Computed values

ReSnSe4 (P3m1), 0.5 GPa | rev-vdW-DF2 | average DOS within approximately ±0.2 eV of the Fermi level 0.498 states/eV per atom | degree of spin polarisation around E_F 53.89 % | maximum local spin moment 0.836 Bohr magnetons
MgTe (Fm-3m), +1% uniaxial strain along [111] | r2SCAN+D3(BJ)+SOC | average volume per atom 25.9 Å³ per atom; vs experiment: unstrained MgTe (P63mc): volume = 33.00 Å³/atom (diffraction)
Ga3B3N5As (P3m1), +0.75% biaxial strain in the (0001) plane | r2SCAN+rVV10 | theoretical energy band gap 0.00 eV
CrHfN2 (P4/mmm) | DFT (PBEsol) | enthalpy of formation -1.26 eV atom⁻¹
GeSe, nanosheet, isotropic in-plane strain of +1.5% | DFT (PBEsol) (remark: without LO-TO splitting) | highest-frequency Γ mode without LO–TO splitting 239 cm⁻¹
full-Heusler GaMnCo2, 8 GPa | DFT (PBE) | average DOS within approximately ±0.2 eV of the Fermi level 0.537 states/eV per atom | ⟨v_F⟩ 2.087 10⁵ m/s | degree of spin polarisation around E_F 75.41 % | maximum local spin moment 2.591 Bohr magnetons; vs experiment: GaMnCo2 (L21, Fm-3m) at ambient pressure: ordered moment = 3 μB (for Mn)
Sc3GaIn2N6 (Cm) | DFT (PBE) | average volume per atom 14.6 Å³ per atom
Ba3VF10 (Cmcm) | PBE+U | average volume per atom 15.7 Å³ per atom
In4NAsSb2 (R3m) | DFT-LDA | average DOS within approximately ±0.2 eV of the Fermi level 0.217 states/eV per atom
TlAsI4 (Cmmm) | DFT (PBE) (remark: doubtful: it includes the strain energy of another functional's geometry) | enthalpy of formation -0.40 eV atom⁻¹
NbTaN2 (P-6m2), -1.5% (0001) biaxial strain | r2SCAN meta-GGA | average DOS within approximately ±0.2 eV of the Fermi level 0.157 states/eV per atom | ⟨v_F⟩ 4.357 10⁵ m/s
spinel Al2CdSe4 | PET-OMat-S (machine-learned potential) | bulk modulus B 64 GPa; vs experiment: Al2CdSe4 (defect chalcopyrite, I-4): bulk modulus = 52.1 GPa (second-order Birch-Murnaghan fit, high-pressure X-ray diffraction)
fluorite RuO2 | DFT (PBEsol) | energy difference ΔE vs. the rutile-type polymorph 166.4 meV per atom
Al6Cu2Rh (P2/m) | DFT (PBEsol) | theoretical energy band gap 0.00 eV
PdCoGe2 (Pmn21) | DFT-LDA | average DOS within approximately ±0.2 eV of the Fermi level 0.382 states/eV per atom
ZnHgCdS3 (P3m1) | HSE03 (remark: doubtful: differences from other cells or methods may come from unequal k-meshes, smearings or other settings) | theoretical energy band gap 1.37 eV